Computed values

monoclinic Ta3NbCN3 [Pm] / PET-OMAD-S (machine-learned potential) / average volume per atom: 10.8 Å^3/atom
cubic copper(I) oxide [Pn-3m], biaxially strained by +3% in the (111) plane / PET-MAD-S 1.6 (machine-learned potential) / average volume per atom: 12.8 Å^3/atom; vs observed: unstrained Cu2O (Pn-3m): volume 12.96 Å³/atom (diffraction)
hexagonal lutetium tantalum phosphide (LuTaP2) [P6_3/mmc] / mBEEF / average volume per atom: 17.7 Å^3/atom
orthorhombic In2Al2N3Sb [Pmm2] / PET-OMAD-S (machine-learned potential) / average volume per atom: 17.6 Å^3/atom
tetragonal cesium potassium sulfide (CsKS) [P4_2/mmc] / HSE / average volume per atom: 40.5 Å^3/atom
trigonal strontium lanthanum silver antimonide (SrLaAg2Sb2) [P-3m1] / r2SCAN+SOC / average volume per atom: 27.9 Å^3/atom
orthorhombic HgZn2TeSe2 [Imm2] / GGA-PBEsol / average volume per atom: 26.1 Å^3/atom
orthorhombic iron cobalt aluminum silicide (Fe4Co2Al3Si3) [Imm2] / HSE / average volume per atom: 10.5 Å^3/atom
monoclinic AlB3Sb3As [Pm] / GGA-PBEsol / average volume per atom: 19.1 Å^3/atom
cubic Al2VAsO8 [F-43m] / AM05 / average volume per atom: 10.9 Å^3/atom
monoclinic cadmium mercury zinc sulfide (CdHg2ZnS4) [Cm] / MACE-MPA-0 (machine-learned potential) / average volume per atom: 25.0 Å^3/atom
Pb4GeSn3 [Amm2] / HSE / average volume per atom: 36.7 Å^3/atom